First-principles data

DFT-r2SCAN run on triclinic CsPd15BS2 in P1 finished: volume = 18.0 Å³/atom
DFT-r2SCAN run on rhombohedral NaScS2 in R-3m finished: volume = 20.1 Å³/atom
r2SCAN+rVV10 run on orthorhombic LaCuTe2 in Pnma finished: shear modulus = 26 GPa, Young's modulus = 68 GPa
r2SCAN+rVV10 run on rhombohedral beryllium phosphorus nitride (BeP2N4) in R-3 finished: calculated band gap = 4.69 eV
r2SCAN+rVV10 run on Ba10Au3I17 in P21/m, (10-2) surface finished: surface energy = 0.38 J/m2
DFT-r2SCAN run on (010) orthorhombic K16Cd8OTe15 surface in Pmn2_1 finished: adsorption energy of whole H2O in r2SCAN = -0.62 eV
DFT-r2SCAN run on (010) orthorhombic YInAl2O6 surface in Pmn2_1 finished: surface energy = 1.53 J/m2
the study of doping limits (r2SCAN, against HSE06's band edges) run on trigonal ordered AuGa0.5Al0.5O2 in P-3m1 finished: p-type doping limit above the valence-band top = -1.45 eV, n-type doping limit below the conduction-band bottom = 0.72 eV
r2SCAN+rVV10 run on tetragonal Ba3Mg4Ru2 in I4/mcm finished: volume = 30.4 Å³/atom
DFT-r2SCAN run on orthorhombic anhydrous sodium sulfate (Na2SO4) in Fddd finished: volume = 12.3 Å³/atom; vs observed: Na2SO4 (Cmcm): volume = 12.57 Å³/atom (diffraction)
DFT-HSE06 run on Pb3Ga4O6(AsO4)2 in P321 finished: volume = 14.0 Å³/atom
DFT-r2SCAN run on Fe2ZrGa in Fm-3m finished: density = 7.61 g/cm³, energy above competing phases = 276 meV/atom, cohesive energy = 4.55 eV/atom, states at Fermi level = 0.76 per eV per atom
r2SCAN+rVV10 run on (210) tetragonal KTl3In4Te8 surface in P422 finished: surface energy = 0.36 J/m2
DFT-r2SCAN run on (100) monoclinic Co3AlSi5 surface in C2/c, no spin finished: surface energy = 1.86 J/m2
DFT-r2SCAN run on (11-21) hexagonal Sr10O(AsO4)6 surface in P-6 finished: surface energy = 0.80 J/m2
DFT-r2SCAN run on (101) tetragonal Zn4PSe2I surface in I-42m finished: ionization energy = 5.94 eV